First-principles data

1. InAlSb₂ (space group No. 59): optB86b-vdW density of states N(E) averaged over approximately E_F ± 0.2 eV 0.392 states/eV per atom
2. rhombohedral BN, -1% [112̄0] uniaxial strain: sX-LDA calculated band gap 5.0 eV; vs lab value: unstrained BN (3-layer polytype, R3m): optical gap 5.95 eV (8 K, micro-photoluminescence)